DFT results

At the DFT code (r2SCAN) level, SnO (dopant: Na, doping density: 10^17/cm³, growth: 400 °C at anion share 1) shows a log10 of the hole concentration in cm⁻³ of 19.35, an acceptor transition level relative to the VBM of 0.0606 eV, a decimal logarithm of the solubility in atoms per cubic centimetre of 19.53 and a μ − μ_sat of -0.387 eV.

At the r2SCAN+rVV10 level, Cs2LiSbCl6 in Fm-3m shows a heat of formation of -1.86 eV atom⁻¹.

According to DFT-r2SCAN, Hf₂IrPt₅ in #189 has a heat of formation of -1.04 eV atom⁻¹.

At the B3LYP-D3(BJ) saddle energies with OrbMol vibrations in transition-state theory and a hole-coating simulation level, (dimethylamino)dimethylgermane at 200 °C shows a log10 of the exposure required for full coverage of the hole, in Pa·s of 1.87 and a log10 of the fractional coverage of the slower surface of -9.03.

At the r2SCAN+U level, NaBa2MoO6 in R3m shows a ρ_calc of 5.56 g/cm³, a formation energy with respect to competing phases of 73 meV atom⁻¹ and a D(EF) of 0.26 per eV per atom.

According to DFT-r2SCAN, PtGa in #194 has a mean atomic volume of 16.9 Å^3/atom.

According to DFT-r2SCAN, KTa(BO₃)₂ in #148 has a mean atomic volume of 12.5 Å^3/atom.

According to r2SCAN+rVV10, NbSe₂Br₂ in #12 has a heat of formation of -0.90 eV atom⁻¹.

According to DFT-r2SCAN, SrCaTi₂O₆ in #26 has a ρ_calc of 4.57 g/cm³, a formation energy with respect to competing phases of 13 meV atom⁻¹ and a cohesive energy per atom of 6.47 eV atom⁻¹.

Experimentally, Ba3AlP3 (Cmce) has a volume of 30.23 Å³/atom (200 K, diffraction). At the r2SCAN+rVV10 level, Ba₃AlP₃ in #64 shows a mean atomic volume of 30.2 Å^3/atom.

According to r2SCAN+rVV10, TlScTe₂ in #164 has a heat of formation of -1.06 eV atom⁻¹.

According to our DFT code (PBEsol), MoS2: monolayer MoS2 with 1 Mo and 2 S removed, structure d8936a has a total energy change from the initial state of 0.99 eV.

At the RPBE level, the (11-20) surface of W2MoC3 in R32 (remark: on the W2Mo side of (11−20), nearest to W) shows a RPBE activation energy for N₂* dissociation of 1.25 eV, a dissociative adsorption barrier of gas-phase N₂ (RPBE) of 0.13 eV and an ETS for N₂ dissociation in RPBE of 0.11 eV.

At the DFT-r2SCAN level, the (10-12) surface of Ir3PtB in P-3m1 shows an electron work function of 5.52 eV.

According to VASP (PBEsol), InAs–GaAs alloy (47% GaAs) doped with Zn to 10^16.1 cm⁻³, grown at 900 °C, anion share 0.2 and a hydrogen partial pressure of 10^−1 bar, with a post-growth anneal at 400 °C (remark: in holes, at the solubility limit) has a log10 of the doping limit in cm⁻³ of 20.51.

At the the study of doping limits (r2SCAN+rVV10, against HSE06's band edges) level, BaAgScTe₃ in #63 shows a Fermi-level limit for hole doping, measured upward from the top of the valence band of -0.53 eV and an EC − EF at the n-type doping limit of 0.52 eV.

Measurements on NaAl(CO3)(OH)2 (Imma) find a formation enthalpy of -1964 kJ/mol, or -2.0355 eV/atom (dawsonite, 298.15 K). At the DFT-r2SCAN level, sodium aluminum hydroxycarbonate (NaAl(CO₃)(OH)₂) in #74 shows a heat of formation of -1.97 eV atom⁻¹.

At the VASP (PBEsol) level, MoSe2, doped with 10^20.7 cm⁻³ Ta, grown at 900 °C with anion share 0.8 (remark: an upper limit) shows a base-10 logarithm of the compensating charge per cubic centimeter of 12.

According to r2SCAN+rVV10, NaLiPtSb in #216 has a heat of formation of -0.51 eV atom⁻¹.

At the DFT-r2SCAN level, K2Mg(SeO3)2 in R-3m shows a heat of formation of -1.72 eV atom⁻¹.

At the DFT-r2SCAN level, ZrPtSi in #216 shows a magnetic moment per atom of 0.00 μB per atom.

According to r2SCAN+rVV10, SrCoN in #63 has a calculated smallest direct gap of 0.29 eV.

At the DFT-r2SCAN level, TmCuO₂ in #194 (remark: 4f levels left out) shows a calculated smallest direct gap of 3.05 eV.

According to DFT-r2SCAN, the (010) surface of W₅B₂ in #65 has a surface energy σ of 3.02 J/m².